DFT results

## tetragonal Na2Si2O5 (I-4c2)
DFT (r2SCAN) results
cell volume per atom: 16 Å³/atom
measured: Na2Si2O5 (P21/c): volume 13.09 Å³/atom (diffraction)